DFT results

We ran r²SCAN on hcp La (initial structure: hcp) and found that its volume is 38 Å³ per atom. Measurements on La (Fm-3m) find a volume of 37.30 Å³/atom (diffraction). When CoF2 (space group P42/mnm, #136) is calculated with GGA-PBE (remark: not the ground state), the hole mass (harmonic mean over directions) is 4.037 m_e and the largest spin moment on one atom is 2.643 μB. Experimentally, it has an ordered moment of 2.57 μB (for Co, at a low temperature). We ran GGA-PBE on Ag2Na3F5 (space group Immm, #71) (-1% strain applied along the [001] axis) and found that its energy relative to the unstrained cell is 0.260 meV/atom and its uniaxial stress, positive in tension is -0.458 GPa. When CsCl-type AlCo is calculated with WC+SOC (remark: doubtful), the mean Fermi velocity is 3.071 10⁵ m/s. When half-Heusler SnCuMg is calculated with GGA-PBE, the density of states within about 0.2 eV of the Fermi level is 0.351 states/eV per atom, the mean Fermi velocity is 9.774 10⁵ m/s, the Drude plasma energy (mean over directions) is 6.843 eV and the resistivity times mean free path, ρλ (mean over directions) is 11.08 10⁻¹⁶ Ω m². We ran GGA-PBEsol on Ni2PdCo2Fe5 (space group P4/mmm, #123) and found that its magnetic moment is 1.9 μB per atom. When RuSi2 (space group Fm-3m, #225) is calculated with GGA-PBE, the density of states within about 0.2 eV of the Fermi level is 0.758 states/eV per atom and the mean Fermi velocity is 5.621 10⁵ m/s. We ran GGA-PBE on wurtzite GaN (+2.4% biaxial (10-10) strain at constant perpendicular cell length) and found that its lowest optical phonon at the zone centre (negative if imaginary) is 137.1 cm⁻¹. We ran r²SCAN on an atomically thin sheet of BiSbSeTe2 (+4.5% in-plane uniaxial strain perpendicular to the shortest lattice vector, other dimensions fixed) and found that its mean distance to the nearest neighbour is 3.023 Å, its height between the outermost atoms is 7.013 Å, its shortest distance from Sb to its first shell of neighbours is 2.988 Å and its longest distance from Sb to its first shell of neighbours is 3.126 Å. We ran GGA-PBE on ZnSiO3 (space group R32, #155) (-2% strain applied along the [0001] axis) and found that its calculated smallest direct gap is 3.778 eV. We ran SevenNet-l3i5 (machine-learned potential) on NiCo8Fe2Mn (space group Cmm2, #35) and found that its volume is 11 Å³ per atom. We ran DFT-LDA on MnBiS3 (space group C2/m, #12) (biaxial ε_∥ = +1.5%, (010) plane) and found that its electron effective mass is 0.52 electron masses.